Simulation summary

r2SCAN+U predicts that CdMn2O4 (I41/amd) has an effective mass of holes in the a–b plane of 4.4 m_e and a c-axis hole effective mass of 1.1 m_e.
r2SCAN+U predicts that RbCeSn2Cl8 (C2/m) has a mean Rb Bader volume of 28.1 Å³, a mean Ce Bader volume of 20.6 Å³, a mean Sn Bader volume of 26.5 Å³ and a mean Cl Bader volume of 35.5 Å³.
r²SCAN gives Co2SnTi (P6_3/mmc) an E_form of -0.25 eV/atom. When Co2SnTi (Fm-3m) is measured, the formation enthalpy is -154 kJ/mol (powder, 298 K, high-temperature direct synthesis calorimetry).
r²SCAN gives La10N3Si8 (P-62m) a mean La Bader volume of 22.9 Å³, a mean Si Bader volume of 28.2 Å³ and a mean N Bader volume of 16.2 Å³.